Simulation summary

Within HSE06, AuNbSe2 (10-10) [P63/mmc] (slab thickness = 8.9 Å) is found to have a calculated band-gap energy of 0.0 eV. Within PBE0, neutral antisite Pb on the S sublattice in Cs2Pb2STe2 [C2/m] (28 atoms per supercell) is found to have a calculated largest energy gap near the Fermi level of 1.335 eV, a calculated gap between the highest occupied and lowest unoccupied levels of 1.335 eV, a total spin magnetic moment of the cell of 2 μ_B and a maximum local spin moment of 0.715 μ_B. A substitutional Re impurity at the Mo site in rhombohedral B2Mo (site fraction 1/8) was studied in mBEEF (remark: doubtful: it includes the strain energy of another functional's geometry), where its substitutional energy equals 0.8 eV. AuBa6Ni (10-10) [P-31c] (slab thickness = 13.3 Å) was studied in HSE06 (remark: doubtful: it includes the strain energy of another functional's geometry), where its E_surf equals 0.3 J/m^2. CoSn2 (100) [I4/mcm] (slab thickness = 9.4 Å) was studied in PBEsol, where its density of electronic states g(E) within roughly 0.2 eV on either side of the Fermi level equals 0.728 states/eV per atom. Within rev-vdW-DF2, Ga2HfTi2 [P4/mbm] (remark: doubtful: it includes the strain energy of another functional's geometry) is found to have an E_form of -0.4 eV/atom. CdPb2STe2 (11-20) [P-3m1] (slab thickness = 8.7 Å) was studied in LDA, where its IP equals 5.0 eV. Within PBEsol, a substitutional Ni impurity at the Ta site (site 2 of 2) in 4H(b)-Se2Ta (site fraction 1/12) (remark: doubtful: it includes the strain energy of another functional's geometry) is found to have a substitutional energy of 2.9 eV. Within PBEsol, a substitutional vanadium impurity at the Zr site in Si3Y4Zr [P-31m] (site fraction 1/4) is found to have a substitutional energy of 1.0 eV. Within PBEsol, CoSn (10-10) [P63/mmc] (slab thickness = 10.0 Å) is found to have a density of electronic states g(E) within roughly 0.2 eV on either side of the Fermi level of 1.121 states/eV per atom. Within PBEsol, HfSi3Ti2 [C2] is found to have a bulk modulus B of 156 GPa. Within r²SCAN+rVV10, Rh2Si [Pnma] (remark: doubtful: it includes the strain energy of another functional's geometry) is found to have an E_form of -0.7 eV/atom. A substitutional Sb impurity at the Po site in FrLiPo2Zn [I-4m2] (site fraction 1/10) was studied in HSE06, where its unit-cell edge length a equals 4.596 Å, its lattice constant c equals 16.47 Å, its mean dopant-site bond length (CN = 4) equals 2.809 Å and its ΔV/V (per-atom volumes) equals -0.412 %. Within HSE06, neutral antisite Ti on the Zr sublattice in C5Ti4Zr2 [R-3m] (33 atoms per supercell) is found to have a density of electronic states g(E) within roughly 0.4 eV on either side of the Fermi level of 0.384 states/eV per atom. matlockite-type BaFI (100) [P4/nmm] (slab thickness = 9.2 Å) was studied in PBEsol, where its EA equals 1.5 eV. Within PBEsol, a neutral vacant Mn site in BaMg2MnSe4 [P21/m] (32 atoms per supercell) is found to have an average nearest-neighbor outward relaxation at the defect site of -0.029 Å and a greatest distance moved by any host atom of 0.197 Å. CoFe3Mn3 (11-20) [R3m] (slab thickness = 4.9 Å) was studied in MEAM (force field) (remark: not the ground state), where its E_surf equals 1.9 J/m^2. GeSn7Te8 [Cm] was studied in MACE-MPA-0 (machine-learned potential) (remark: doubtful: it includes the strain energy of another functional's geometry), where its E_form equals -0.2 eV/atom. PbS2 (110) [Pa-3] (slab thickness = 9.7 Å) was studied in HSE12, where its calculated band-gap energy equals 2.2 eV. Within HSE06, BaMg11Zn [P-1] is found to have a density of electronic states g(E) within roughly 0.4 eV on either side of the Fermi level of 0.392 states/eV per atom. Within rev-vdW-DF2, AlGaIn4Se4Te2 [Cm] (remark: doubtful: the gap is so narrow that the bands may be inverted) is found to have a hole conductivity effective mass (directional harmonic mean) of 0.112 m_0. Within MACE-MPA-0 (machine-learned potential), neutral antisite Cu on the Al sublattice in Al2CuO4 spinel (28-atom supercell, referenced to the pure elements) is found to have a defect formation enthalpy ΔH_f of 6.4 eV. A (11-20) film of PtAg3 (about 8 Å thick ({110} on the underlying cubic axes), with Au for the outermost Ag) was studied in MS1 (remark: doubtful), where its density of electronic states g(E) within roughly 0.2 eV on either side of the Fermi level equals 0.408 states/eV per atom. Within r2SCAN, Gd2S3-type O3Y2 is found to have a volume of 13 Å³/atom. Experiment gives O3Y2 (Ia-3) a volume of 14.91 Å³/atom (diffraction).